Calculated properties

* WSSe (No. 164), +3% biaxial strain in the (0001) plane: PBE+D3(BJ) atomic volume 19.5 Å³/atom
* ordered NbS₁.₅Se₀.₅ (No. 156): PBE+D3(BJ) density 5.164 g/cc, mean nearest-neighbor separation 2.485 Å
* Zr4Nb2C3N3 (P-3m1), P-3m1 order with 17% unlike pairs: GGA-PBEsol atomic volume 11.7 Å³/atom
* B20 CoGe, at 6 GPa: DFT-LDA minimum optical phonon frequency ω_min at the Γ point (imaginary modes negative) 152.6 cm⁻¹
* B2 W₀.₅Mo₀.₅: SevenNet-l3i5 (machine-learned potential) E_form -0.04 eV per atom
* WVN2 (Pmm2): GGA-PBEsol (remark: without LO-TO splitting) highest phonon wavenumber at q = 0 (without LO–TO splitting) 651 cm⁻¹
* ZrSn3O8 (P-4m2), on the lattice of ZrTi3O8: GGA-PBEsol calculated band-gap energy 2.90 eV
* ordered Mg₀.₅Zn₀.₅Ga₀.₅Al₁.₅O₄ (No. 160), +1.6% biaxial strain in the (0001) plane: GGA-PBEsol mh* (harmonic average over directions) 2.005 m_0, elastic strain energy 5.775 meV atom⁻¹, avg. in-plane stress (+ = tension) 6.130 GPa
* ordered InGa₀.₅Al₀.₅O₃ (No. 187): HSE06@PBE calculated band-gap energy 3.18 eV
* In₂S₃ (No. 141), -1% biaxial strain in the (001) plane: MACE-MPA-0+D3(BJ) (machine-learned potential) atomic volume 23.5 Å³/atom; vs expt.: unstrained In2S3 (I41/amd): volume 23.49 Å³/atom (293 K, diffraction)
* ordered In₀.₂Ga₀.₄Al₀.₄As (No. 119), +3% biaxial strain in the (001) plane, other dimensions held: revPBE elastic strain energy 17.53 meV atom⁻¹, avg. in-plane stress (+ = tension) 3.322 GPa
* NiCo₅Pd₂ (No. 156), +3% biaxial strain in the (0001) plane: r²SCAN density of states N(E) averaged over approximately EF ± 0.2 eV 0.849 states/eV per atom, spin polarisation near the Fermi level -66.07 %, highest spin magnetic moment among all atomic sites 2.050 Bohr magnetons
* HfSn₃O₈ (No. 3): optB88-vdW conduction-band effective mass 0.27 m_0
* Pt₃PdSi₄ (No. 6), -1.2% biaxial strain in the (100) plane: r2SCAN+rVV10 density of states N(E) averaged over approximately EF ± 0.2 eV 0.225 states/eV per atom
* Se (No. 221): GGA-PBE (remark: doubtful: it includes the strain energy of another functional's geometry) relative energy E_rel (reference: P3221 structure) 148.5 meV atom⁻¹
* ordered PbS₀.₅Se₀.₅ (No. 12): r²SCAN (remark: doubtful) conduction-band effective mass 0.16 m_0
* TaNbCN (No. 6), -3% uniaxial strain along [100]: LAK density of states N(E) averaged over approximately EF ± 0.2 eV 0.548 states/eV per atom
* ordered Sr₀.₅Ca₀.₅SnO₃ (No. 121): MACE-MPA-0 (machine-learned potential) atomic volume 13.3 Å³/atom
* PbSrHfNbO₆ (No. 216), -1.5% biaxial strain in the (001) plane: PW91 density of states N(E) averaged over approximately EF ± 0.2 eV 0.319 states/eV per atom
* NbMo₂ (No. 139): GGA-PBE single-crystal elastic constant C13 143.2 GPa, single-crystal elastic constant C33 394.0 GPa, single-crystal elastic constant C44 82.68 GPa, Poisson's ratio νH in the Hill approximation 0.312, longitudinal wave speed cL in a polycrystal 6.136 km s⁻¹, aggregate shear-wave velocity VS 3.208 km s⁻¹
* In₆WO₁₂ (No. 148), +4.5% biaxial strain in the (0001) plane, other dimensions held: GGA-PBEsol mean nearest-neighbor separation 2.078 Å, shortest center-to-vertex distance in the W coordination polyhedron 1.951 Å, longest center-to-vertex distance in the W coordination polyhedron 1.951 Å
* ZnCl2 (R-3m): rVV10 single-crystal elastic constant C33 31.19 GPa, single-crystal elastic constant C44 6.23 GPa, Poisson's ratio νH in the Hill approximation 0.312
* Tl₄O₃, 2D sheet: GGA-PBEsol cell length a 3.472 Å, lattice parameter b 7.562 Å, mean nearest-neighbor separation 2.353 Å, vertical height h between the lowest and highest atoms 7.473 Å, shortest center-to-vertex distance in the O coordination polyhedron 2.234 Å, longest center-to-vertex distance in the O coordination polyhedron 2.808 Å
* TiCo (No. 221): PW91 (remark: not the ground state; doubtful) total magnetic moment per atom 0.38 Bohr magnetons per atom